Task: estimate the MACE-MPA-0 (machine-learned potential) result for Y2GeSiO7 (Cm, no. 8) ((010) biaxial strain, ε = +1.5%).
Answer: energy relative to the unstrained structure 3.784 meV/atom and average in-plane stress (σxx + σyy)/2 (tensile > 0) 2.899 GPa

Task: estimate the MACE-MPA-0 (machine-learned potential) result for half-Heusler LuNiSb (F-43m, no. 216) ((111) biaxial strain, ε = +2.4%).
Answer: frequency of the lowest Γ-point optical mode (negative values denote imaginary frequencies) 145.3 cm⁻¹

Q: What does LDA give for K2SiF6 (potassium silicofluoride) (Fm-3m, no. 225) ((111) biaxial strain, ε = -1%)?
A: The energy relative to the unstrained structure is 0.875 meV/atom and the average in-plane stress (σxx + σyy)/2 (tensile > 0) is -0.589 GPa.

Q: What does rev-vdW-DF2 give for In2SbF (P-6m2) (at 1 GPa)?
A: The ΔV/V0 is -3.746 %.

Q: What does PBEsol give for Pb3Sn2S2Se3 (R3m, no. 160) ((001) biaxial strain, ε = +1.5%)?
A: The energy relative to the unstrained structure is 2.848 meV/atom and the average in-plane stress (σxx + σyy)/2 (tensile > 0) is 1.138 GPa.

Q: What does PBE give for Sr2Co2O5 (P4/mmm) (spins alternating (100) planes)?
A: The density of states within about 0.2 eV of the Fermi energy is 0.842 states/eV per atom, the spin polarisation of the electronic states near the Fermi level is 26.61 %, the maximum site-projected spin moment is 2.209 Bohr magnetons and the relative energy (reference: run with ferromagnetic initial moments) is 158.9 meV per Co atom.
When SrCoO2.5 (Ima2) is measured, the ordered moment is 3.12 μB (for Co, give or take 0.13, the larger of two, on the octahedral site, at 10 K, by neutron diffraction, on a powder).

Q: What does WC give for HfSnO4 (Pnc2, no. 30) (remark: doubtful: it includes the strain energy of another functional's geometry)?
A: The formation enthalpy is -2.61 eV atom⁻¹.

Task: estimate the r²SCAN result for Sc5InN6 (P2/m, no. 10) (under uniaxial strain of -1% in the [010] direction).
Answer: frequency of the lowest Γ-point optical mode (negative values denote imaginary frequencies) 131.4 cm⁻¹